Computed values

| Crystal | Symmetry | System | Method | Remark | Result | measured |
|---|---|---|---|---|---|---|
| rhombohedral Ca₂TlIO₆ | R3, no. 146 | - | MS-PBEl | doubtful | hole effective mass m_h* harmonically averaged over directions 4.557 mₑ | - |
| orthorhombic BaSr₂O₃ | Immm, no. 71 | - | rigid-ion Morse (force field) | - | atomic volume 19.3 Å³/atom | - |
| orthorhombic PtPd₂Cu | Cmmm, no. 65 | - | PET-OMat-S (machine-learned potential) | - | isotropic shear modulus μ (Hill approximation) 60.28 GPa; Young's modulus (Voigt–Reuss–Hill average) 163.1 GPa; Hill-averaged Poisson ratio 0.352; v_L (polycrystal) 4.438 km/s; transverse elastic wave velocity in the polycrystal 2.119 km/s; Debye temperature derived from elastic moduli 290.4 K | - |
| monoclinic Au₂N₂C₂SO | Pm, no. 6 | +3% biaxial strain in (001), no Poisson relaxation | HSE06+D3 | - | average nearest-neighbor distance 1.448 Å; minimum first-shell distance around S 1.555 Å; d_max from S to its first coordination shell 1.555 Å | - |
| tetragonal TiNbMoAl | P4mm, no. 99 | - | HSE | - | C13 113.5 GPa; C33 237.7 GPa; C44 86.07 GPa; Hill-averaged Poisson ratio 0.285; v_L (polycrystal) 6.429 km/s; transverse elastic wave velocity in the polycrystal 3.523 km/s | - |
| monoclinic Nb₂Mo₂CN₃ | Pm, no. 6 | - | r2SCAN+D3(BJ)-ATM | - | atomic volume 10.5 Å³/atom | - |
| tetragonal Sc₂ZrZn | P4mm, no. 99 | - | GGA-PBEsol | - | E_form -0.14 eV per atom | - |
| 1T-TaTe₂ | P3̄m1, no. 164 | - | r2SCAN+D3(BJ) | - | mean density of states in a window of roughly ±0.2 eV centred on E_F 0.580 states/eV per atom; Fermi-surface average of v_F 5.149 10⁵ m/s | - |
| antifluorite Rb₂O | Fm3̄m, no. 225 | - | PET-MAD-S 1.6 (machine-learned potential) | - | atomic volume 25.7 Å³/atom | volume 25.52 Å³/atom (diffraction) |
| tetragonal YZnNiGe₂ | I4̄m2, no. 119 | - | r²SCAN | - | lattice parameter a 4.016 Å; length of lattice vector c 10.39 Å; crystal density 7.100 g cm⁻³; average nearest-neighbor distance 2.561 Å | - |
| monoclinic MgGeO₃ | C2/m, no. 12 | - | rigid-ion Morse (force field) | - | isotropic shear modulus μ (Hill approximation) 66.69 GPa; Young's modulus (Voigt–Reuss–Hill average) 169.6 GPa; Hill-averaged Poisson ratio 0.271; v_L (polycrystal) 6.994 km/s; transverse elastic wave velocity in the polycrystal 3.918 km/s; Debye temperature derived from elastic moduli 582.4 K | MgGeO3 (ilmenite structure, R-3): longitudinal speed of sound 7.97 km/s (polycrystal), transverse speed of sound 4.21 km/s (polycrystal) |
| tetragonal RuPd₂NiGe₂ | P4̄m2, no. 115 | - | PET-OMat-S (machine-learned potential) | - | E_form -0.32 eV per atom | - |
| hexagonal SiSn | P6₃mc, no. 186 | -1.5% biaxial strain in (0001), no Poisson relaxation | GGA-PBEsol | - | elastic strain energy 6.194 meV atom⁻¹; mean in-plane stress σ_∥ (positive = tensile) -2.542 GPa | - |
| SnPb3STeSe2 | Pmm2 | +2% uniaxial strain along [100] | PET-OMat-S (machine-learned potential) | - | atomic volume 30.7 Å³/atom | - |
| tetragonal CaPdNiP₂ | I4̄m2, no. 119 | - | PET-OMat-S (machine-learned potential) | - | lowest zone-centre optic mode frequency (negative when imaginary) 93.14 cm⁻¹ | - |
| monoclinic Sr₂Sn₄Sb₃As | Cm, no. 8 | - | N12-SX | - | theoretical band gap 0.18 eV | - |